{"compound": "CsH9Mg3Rb2", "space_group": "R3m", "method": "DD-RSH-CAM", "calculated electronic band gap [eV]": 5.09}
{"compound": "LaY3", "space_group": "P-6m2", "system": "on the lattice of LaSc3", "method": "r²SCAN", "calculated electronic band gap [eV]": 0.00}
{"compound": "wurtzite InP", "space_group": "P63mc", "system": "+1.5% uniaxial strain along [1-100]", "method": "HSE06", "calculated electronic band gap [eV]": 1.39, "expt.": "InP (P63mc): band gap = 1.42 eV (nanostructure, 300 K, photoluminescence)"}
{"compound": "AuPtSc", "space_group": "I4mm", "method": "HISS", "calculated electronic band gap [eV]": 0.00}
{"compound": "Mg3PCl3", "space_group": "Pm", "method": "HSE06", "calculated electronic band gap [eV]": 2.87}
{"compound": "Au", "space_group": "Fm-3m", "system": "+3% biaxial strain in the (111) plane, other dimensions held", "method": "N12", "calculated electronic band gap [eV]": 0.00, "expt.": "unstrained Au (Fm-3m): band gap = 0 eV (a metal, no gap)"}
{"compound": "CuSnTa", "space_group": "P6_3/mmc", "method": "HSE06", "calculated electronic band gap [eV]": 0.00}
{"compound": "AsMg2PRb2", "space_group": "P4mm", "method": "LDA", "calculated electronic band gap [eV]": 1.04}
{"compound": "TaNbWSi6", "space_group": "P2", "method": "HSE06", "calculated electronic band gap [eV]": 0.00}
{"compound": "BiCl6CsCu2", "space_group": "R-3", "system": "-2% [0001] uniaxial strain", "method": "RS-DDH", "calculated electronic band gap [eV]": 4.53}
{"compound": "Al4CuInY", "space_group": "P4/mmm", "method": "r²SCAN+SOC", "calculated electronic band gap [eV]": 0.00}
{"compound": "Li2GeS3 (lithium metathiogermanate)", "space_group": "Cc", "method": "HLE16", "calculated electronic band gap [eV]": 2.89}